formula; space group; case; functional; V/N [Å^3/atom]; experiment
lutetium hafnium nitride (Lu₂HfN₃); P-3m1; -; HSE12; 12.6; -
ordered In₀.₄Al₀.₆As₀.₆Sb₀.₄; Imm2; -; PBEsol; 27.2; -
intermetallic CrFe₂Pd₂; I4/mmm; -; PET-OMat-S (machine-learned potential); 13.0; -
ZrSnO4; P212121; -; rigid-ion Morse (force field); 11.2; -
Ag8CuNi; Cmmm; -; EAM (force field); 16.2; -
barium magnesium selenide (Ba₃MgSe₄); Pm-3m; -; r²SCAN; 33.7; -
Ca5B3O9F; Cm; +0.75% uniaxial strain along [010]; PBEsol; 12.5; unstrained Ca5B3O9F (Cm): volume 12.59 Å³/atom (diffraction)
Y6Sb3Te2Se; C2/m; -; TM; 27.9; -
ordered Zn₀.₅Cd₀.₂₅Hg₀.₂₅S₀.₇₅Se₀.₂₅; Pm; (001) in-plane biaxial strain of +1.2%; r²SCAN; 23.5; -
intermetallic Zr₂RuPd; Fm-3m; -; WC; 17.5; -
Ag5Zn; Pmmm; -; LDA; 15.6; -
intermetallic Mn₂NiPt₉; P-3m1; -; PBEsol; 14.3; -
intermetallic PtIn₂; Fm-3m; under uniaxial strain of +1.5% in the [110] direction; PBEsol; 21.7; unstrained PtIn2 (Fm-3m): volume 21.48 Å³/atom (diffraction)
intermetallic AlHfPtPd; F-43m; -; SevenNet-l3i5 (machine-learned potential); 16.6; -
intermetallic V₂Pd; P4/nmm; 2 GPa; r2SCAN+rVV10+SOC; 13.5; -
intermetallic Sc₂IrGa; Fm-3m; -; LDA; 16.6; -
bismuth telluride; C2/m; -; vdW-DF2; 40.9; Bi2Te3 (R-3m): volume 33.95 Å³/atom (diffraction)
lutetium gallium telluride (Lu₂GaTe); R-3m; -; PET-MAD-S 1.6 (machine-learned potential); 26.0; -
intermetallic Pt₅Au; P4/mmm; (001) in-plane biaxial strain of +2.4%; LDA; 15.1; -
L13 CuPt₃; -; -; MACE-MPA-0 (machine-learned potential); 14.8; -
ordered Mg₀.₄Cd₀.₆S; R-3m; (10-10) in-plane biaxial strain of +2%; r²SCAN; 19.8; -
Cl₃Cs₂FH₂; Fmm2; -; r²SCAN; 28.1; -
Al₃As₂Sb; Imm2; -; PBEsol; 24.8; -
chromium molybdenum tungsten boride (Cr₃Mo₂WB₆); C2; -; PBEsol; 9.2; -